SiHfCN (P4/mmm, No. 123) by MACE-MPA-0 (machine-learned potential) => single-crystal elastic constant C44 66.17 GPa
MgPd₂Ti (P4/mmm, No. 123) by MACE-MPA-0 (machine-learned potential) => single-crystal elastic constant C44 52.76 GPa, VRH Poisson's ratio 0.356, polycrystalline longitudinal sound velocity 4.071 km/s, isotropic aggregate VS 1.926 km/s, ΘD (elastic) 254.6 K
AlInYN₃ (P3m1, No. 156) by PET-OMat-S (machine-learned potential) => single-crystal elastic constant C44 86.42 GPa, VRH Poisson's ratio 0.295, polycrystalline longitudinal sound velocity 6.675 km/s, isotropic aggregate VS 3.599 km/s, ΘD (elastic) 521.4 K
In2AsSb (P3m1) by GGA-PBE => single-crystal elastic constant C44 17.41 GPa
Ni₃RuSi₄ (R3, No. 146) by SevenNet-0 (machine-learned potential) => single-crystal elastic constant C44 33.92 GPa, VRH Poisson's ratio 0.410, polycrystalline longitudinal sound velocity 5.742 km/s, isotropic aggregate VS 2.247 km/s, ΘD (elastic) 331.8 K
RuMn3S8 (R-3) by PET-OMat-S (machine-learned potential) => single-crystal elastic constant C44 161.8 GPa
OsTaBa₂O₆ (P4/mmm, No. 123) by MACE-MPA-0 (machine-learned potential) => single-crystal elastic constant C44 73.42 GPa, VRH Poisson's ratio 0.324, polycrystalline longitudinal sound velocity 5.390 km/s, isotropic aggregate VS 2.753 km/s, ΘD (elastic) 381.8 K
NbP (niobium phosphide) (I4₁md, No. 109) by GGA-PBE => single-crystal elastic constant C44 106.2 GPa, VRH Poisson's ratio 0.258, polycrystalline longitudinal sound velocity 7.216 km/s, isotropic aggregate VS 4.124 km/s, ΘD (elastic) 541.7 K [experiment: C44 = 109 GPa (tetragonal non-centrosymmetric, single crystal, 77 K, ultrasound pulse-echo)]
VWCrO₆ (P4̄2₁m, No. 113) by MACE-MPA-0 (machine-learned potential) => single-crystal elastic constant C44 85.14 GPa
B2NP (P-6m2) by rev-vdW-DF2 => single-crystal elastic constant C44 8.34 GPa, VRH Poisson's ratio 0.293
GeSe₂ (germanium diselenide) (I4̄2d, No. 122) by PET-OMat-S (machine-learned potential) => single-crystal elastic constant C44 14.09 GPa, VRH Poisson's ratio 0.206, polycrystalline longitudinal sound velocity 2.544 km/s, isotropic aggregate VS 1.547 km/s, ΘD (elastic) 163.9 K
Sc₂LaN₃ (P3̄m1, No. 164) by MACE-MPA-0 (machine-learned potential) => single-crystal elastic constant C44 107.9 GPa
ordered Ta₀.₂₅Nb₀.₇₅C (R3̄m, No. 166) by MACE-MPA-0 (machine-learned potential) => single-crystal elastic constant C44 219.5 GPa, VRH Poisson's ratio 0.271, polycrystalline longitudinal sound velocity 8.013 km/s, isotropic aggregate VS 4.493 km/s, ΘD (elastic) 662.0 K
ordered ZnS₀.₂₅Se₀.₅Te₀.₂₅ (P3m1, No. 156) by PET-OMat-S (machine-learned potential) => single-crystal elastic constant C44 20.91 GPa, VRH Poisson's ratio 0.295, polycrystalline longitudinal sound velocity 4.192 km/s, isotropic aggregate VS 2.262 km/s, ΘD (elastic) 259.9 K
In₂RhLi (Fm3̄m, No. 225) by r²SCAN => single-crystal elastic constant C44 70.94 GPa, VRH Poisson's ratio 0.321, polycrystalline longitudinal sound velocity 4.354 km/s, isotropic aggregate VS 2.236 km/s, ΘD (elastic) 290.7 K
ordered ZnSe₀.₅Te₀.₅ (P3m1, No. 156) by Stillinger-Weber (force field) => single-crystal elastic constant C44 28.31 GPa, VRH Poisson's ratio 0.316, polycrystalline longitudinal sound velocity 4.722 km/s, isotropic aggregate VS 2.448 km/s, ΘD (elastic) 276.6 K
InCaAs (P3m1, No. 156) by SevenNet-0+D3(BJ) (machine-learned potential) => single-crystal elastic constant C44 22.36 GPa
Ni₂PtCoFe₄ (P4mm, No. 99) by EAM (force field) (remark: doubtful: it relaxed to a cell whose proportions differ from the given one's by over 8%) => single-crystal elastic constant C44 115.2 GPa
Zn₆S₂Se₃Te (P3m1, No. 156) by Stillinger-Weber (force field) => single-crystal elastic constant C44 28.26 GPa, VRH Poisson's ratio 0.322, polycrystalline longitudinal sound velocity 5.103 km/s, isotropic aggregate VS 2.614 km/s, ΘD (elastic) 306.6 K
Ti₂Nb₃Ge₃ (P6₃/mcm, No. 193) by PET-OMat-S (machine-learned potential) => single-crystal elastic constant C44 27.29 GPa
Al₆AgCo₃Ni₂ (P3̄m1, No. 164) by PET-OMat-S (machine-learned potential) => single-crystal elastic constant C44 52.26 GPa, VRH Poisson's ratio 0.331, polycrystalline longitudinal sound velocity 5.961 km/s, isotropic aggregate VS 2.998 km/s, ΘD (elastic) 430.4 K
β-cobalt aluminide, same cell size and shape as CoFe by GGA-PBEsol => single-crystal elastic constant C44 163.8 GPa, maximum site-projected spin moment 0.000 Bohr magnetons, isotropic aggregate VS 4.551 km/s, ΘD (elastic) 676.5 K [experiment: unstrained CoAl (Pm-3m): Debye temperature = 630 K (calorimetric, adiabatic low-temperature calorimetry)]
InAlPSb (P3m1) by PBE+D3(BJ) => single-crystal elastic constant C44 22.28 GPa, VRH Poisson's ratio 0.288, empirical Vickers hardness estimate 4.349 GPa, polycrystalline longitudinal sound velocity 4.652 km/s, isotropic aggregate VS 2.540 km/s, ΘD (elastic) 279.8 K
ordered Cd₀.₄Mg₀.₆Se₀.₆Te₀.₄ (R3m, No. 160) by MACE-MPA-0 (machine-learned potential) => single-crystal elastic constant C44 11.82 GPa, VRH Poisson's ratio 0.342, polycrystalline longitudinal sound velocity 3.726 km/s, isotropic aggregate VS 1.825 km/s, ΘD (elastic) 194.0 K